Calculated properties

A (001) slab of reidite (ZrSiO4) (7.8 Å thick film) was studied in HSE06@PBE, where its calculated VBM–CBM gap equals 6.3 eV. When bulk ZrSiO4 (I41/amd) is measured, the band gap is 7.1 eV (estimate from synchrotron-excited luminescence spectra).

A (100) slab of ThGaSi (space group #119) (8.3 Å thick film) was studied in DFT-PBEsol, where its E_surf equals 1.4 J/m².

A Ta_Hf^× center in HfTa2C3 (space group #164) (24-site supercell) was studied in DFT-PBEsol, where its average nearest-neighbor outward relaxation at the defect site equals -0.030 Å and its maximum change in position of a host atom equals 0.033 Å.

CoNiAl2 (space group #4) was studied in EAM (force field) (remark: without LO-TO splitting), where its highest phonon wavenumber at q = 0 (without LO–TO splitting) equals 416 cm^-1.